Crystal, Symmetry, Case, Theory, Result, observed
Mg4PbSiO8, F-43m, -, GGA-PBEsol, softest optical mode frequency at q = 0 (negative if unstable) 123.9 cm^-1; ⟨ε∞⟩ 3.945; static refractive index n(0) averaged over directions 1.986; extraordinary minus ordinary refractive index 0.000, -
wurtzite gallium(III) antimonide, -, started as Cmc21, GGA-PBE, volume 30 Å³ per atom, -
Sr2SnPbO6, I4/m, -, GGA-PBEsol, mass per unit volume 7.084 g/cm3; average nearest-neighbor distance 2.175 Å; unit-cell parameter a 5.753 Å; c-axis length 8.458 Å; ⟨d⟩ from the Pb site to its 6 NNs 2.159 Å, -
L10 AuCu, P4/mmm, -, EAM (force field), C44 60.36 GPa; ν (Hill average) 0.375; longitudinal sound speed in the polycrystalline material 3.348 km s⁻¹; polycrystalline shear wave velocity 1.495 km s⁻¹; Debye temperature from elastic constants 206.3 K, -
cubic tungstia, -, +1.6% biaxial strain in the (001) plane, r²SCAN, mass per unit volume 6.771 g/cm3; average nearest-neighbor distance 1.917 Å; minimum first-shell coordination distance d_min of W 1.899 Å; longest center-to-vertex distance in the W coordination polyhedron 1.934 Å; perpendicular strain ε⊥ along the (001) normal -0.241 %, "unstrained WO3 (P21/c): density = 7.16 g/cm³ (crystalline, approximate)"
Mg2TeSe, P-6m2, -, GGA-PBEsol, formation energy per atom -1.0 eV per atom, -
hafnium germanate, Pmn21, -, MACE-MPA-0 (machine-learned potential), volume 11 Å³ per atom, HfGeO4 (I41/a): volume = 10.34 Å³/atom (diffraction)
MgCdMn2O4, Pm, -, GGA-PBE, density of states within about 0.2 eV of the Fermi energy 0.098 states/eV per atom; DOS spin polarization near EF 72.16 %; largest local magnetic moment (spin contribution) 4.560 Bohr magnetons, -